Computed values

Q: What does RPBE+D3 give for a (100)-oriented surface of lead calcium oxide (PbCaO2) (Pmma, orthorhombic) (9.8 Å thick film)?
A: The ionization energy is 3.23 eV.

Task: estimate the PW91 result for a (100)-oriented surface of ordered AlP0.4As0.6 (Imm2, orthorhombic) (7.9 Å thick film).
Answer: electron affinity 4.29 eV

Task: estimate the PBE+D3(BJ) result for VOF (Pmmn, orthorhombic).
Answer: magnetic moment 0.67 μB per atom

Q: What does PBE give for a (111)-oriented surface of CoCu2 intermetallic (Fm-3m, cubic) (12.8 Å thick film) (remark: doubtful: the cells may differ in a second way, such as a distortion that only some of them made, so their differences needn't come from the stated change)?
A: The surface energy is -1.16 J/m².

Q: What does vdW-DF-C09 give for hcp Ag?
A: The volume is 16.9 Å³ per atom.
When Ag (P63/mmc) is measured, the volume is 17.81 Å³/atom (diffraction).

Task: estimate the PBE result for a (010)-oriented surface of TiMo2 intermetallic (Fmmm, orthorhombic) (6.9 Å thick film).
Answer: mean distance to the nearest neighbour 2.688 Å, distance between the film's outermost nuclei 4.589 Å and shortest distance between two atoms 2.650 Å

Q: What does PBE give for CuGaS2 (Cm) (under -1% of biaxial strain in the (10-10) plane)?
A: The density of states within about 0.4 eV of the Fermi level is 0.165 states/eV per atom.

Q: What does r2SCAN give for the point defect In_Cd in a sheet of cadmium bromide (CdBr2) (sublattice concentration 1/12)?
A: The electron affinity is 4.81 eV.

Task: estimate the EAM (force field) result for L12 MgAg3.
Answer: volume 18.2 Å³ per atom
Experimentally, it has a volume of 17.34 Å³/atom (diffraction).

Task: estimate the PBE result for a (11-20)-oriented surface of hafnium tungsten nitride (HfWN2) (P-6m2, hexagonal) (7.4 Å thick film).
Answer: work function 4.21 eV

Q: What does AM05 give for a neutral O vacancy (next to 3 Ge) in SnGeO4 (Pmn21) (24-atom cell)?
A: The calculated gap between filled and empty levels is 0.097 eV.

Task: estimate the PBE result for the neutral point defect V_O (site 5 of 6) in barium strontium titanium oxide (Ba2SrTi3O9) (P4mm, tetragonal) (30-atom host supercell).
Answer: mean outward shift of the defect site's first shell of neighbours 0.108 Å and largest shift of a host atom 0.143 Å

Task: estimate the LDA result for the neutral point defect V_N (next to 2 In and 4 Y) in yttrium scandium indium nitride (YScIn2N4) (P4/mmm, tetragonal) (32-atom host supercell) (remark: doubtful).
Answer: density of states within about 0.4 eV of the Fermi level 0.093 states/eV per atom

Task: estimate the PBEsol result for the point defect Ga_Cd (site 3 of 6) in ordered CdS0.5Se0.5 (P3m1, trigonal) (sublattice concentration 1/18).
Answer: substitution energy 0.73 eV

Q: What does HSE06@PBE give for a (11-20)-oriented surface of ordered Ga0.75Al0.25N (P3m1, trigonal) (8.0 Å thick film)?
A: The electron affinity is 3.59 eV.

Task: estimate the revPBE result for the (001) surface of WMo2Si6 (C222) (19.7 Å film).
Answer: work function 4.33 eV

Task: estimate the PBE result for a (100)-oriented surface of titanium cobalt nickel silicide (TiCoNiSi2) (I-4m2, tetragonal) (3.6 Å thick film).
Answer: work function 4.31 eV

Q: What does PBEsol give for GeSb2Se2Te2 (R-3m, rhombohedral)?
A: The lowest optical phonon at the zone centre (negative if imaginary) is 32.64 cm⁻¹.

Task: estimate the r2SCAN result for tungsten niobium vanadium oxide (W2NbVO8) (Cmm2, orthorhombic).
Answer: density of states within about 0.4 eV of the Fermi level 0.271 states/eV per atom, spin polarisation near the Fermi level 8.16 % and largest spin moment on one atom 1.723 μB

Q: What does MACE-MPA-0 (machine-learned potential) give for the (100) surface of NdAu2Si2 (I4/mmm) (4.3 Å film) (remark: not the ground state)?
A: The surface energy is 0.95 J/m².

Q: What does optB86b-vdW give for a neutral N vacancy in rock-salt ZrN (Fm-3m) (32-atom cell, N-rich) (remark: doubtful: it includes the strain energy of another functional's geometry)?
A: The formation energy is 3.68 eV.

Task: estimate the PBE result for the (10-10) surface of Hf3As2S3 (P-62m) (12.4 Å film).
Answer: work function 4.43 eV

Q: What does PBE give for Hg substituting for Cd in cubic perovskite CsCdF3 (Pm-3m) (1 in 8)?
A: The lattice constant a is 4.563 Å, the mean distance from the doped site to its 6 nearest neighbours is 2.332 Å and the change in volume per atom is 1.058 %.

Q: What does PET-OMat-S (machine-learned potential) give for the neutral point defect V_Al (site 2 of 2) in magnesium aluminum boride (MgAl3B8) (Pmmm, orthorhombic) (48-atom simulation cell, with respect to the elemental phases)?
A: The formation energy is 0.49 eV.

Q: What does RPBE give for scandium yttrium oxide (ScYO3) (C2/m, monoclinic) (remark: doubtful: it includes the strain energy of another functional's geometry)?
A: The formation energy is -3.28 eV per atom.

Task: estimate the PBE result for a neutral Sr-on-W antisite in BaSrMgWO6 (F-43m) (40-atom cell).
Answer: net spin moment of the cell 4 μB and largest spin moment on one atom 0.449 μB

Q: What does GLLB-SC give for ordered Hf0.5Zr0.5O2 (C2/m, monoclinic) (remark: doubtful)?
A: The electron effective mass is 1.76 electron masses.

Q: What does PW91 give for the (11-20) surface of TiAs (P63/mmc) (9.1 Å film)?
A: The work function is 4.12 eV.

Q: What does PBE+D3(BJ) give for a free-standing 2D crystal of Hf3S4Se2 (Cm, monoclinic) (2L)?
A: The hole mass (harmonic mean over directions) is 0.218 m_e.

Q: What does EAM (force field) give for the (110) surface of Cu (Fm-3m) (13.9 Å film)?
A: The surface energy is 1.48 J/m².
Experimentally, Cu (Fm-3m) has a mean surface energy of 1.67 J/m².

Task: estimate the PBEsol result for Rb2Sn4Cl5Br5 (Cm, monoclinic) (remark: doubtful).
Answer: electron effective mass 0.45 electron masses

Task: estimate the PBE result for a (110)-oriented surface of gamma-TiCu (4.4 Å thick film).
Answer: work function 4.18 eV